With revTPSS, we obtain for antiferroelectric orthorhombic sodium metaniobate (Pbcm) a formation energy of -2.5 eV/atom. Experimentally, it has a formation enthalpy of -1315.9 kJ/mol (298 K).

With revPBE+D3, we obtain for zircon (ZrSiO4) an isotropic shear modulus of 100 GPa, an isotropic Young's modulus of 259 GPa, an isotropic Poisson's ratio of 0.298, an elastic constant C11 of 399 GPa, an elastic constant C12 of 62.7 GPa and an elastic constant C13 of 145 GPa. In experiments on ZrSiO4 (I41/amd), the shear modulus is 109 GPa (zircon, single crystal, 298 K, isotropic average, nonmetamict), the Young's modulus is 210 GPa (zircon), the Poisson's ratio is 0.25 (zircon, 298 K), the C11 is 424.4 GPa (zircon), the C12 is 69.7 GPa (zircon, single crystal, 298 K, nonmetamict) and the C13 is 160 GPa (zircon, 293 K, resonant ultrasound spectroscopy).

Calculations on Hg3AsS4Br (P6_3mc) with rev-vdW-DF2 yield a calculated least direct gap of 1.57 eV.

Calculations on vacancy-ordered double perovskite cesium hexabromostannate(IV) with MS2 yield a volume of 37 Å³/atom.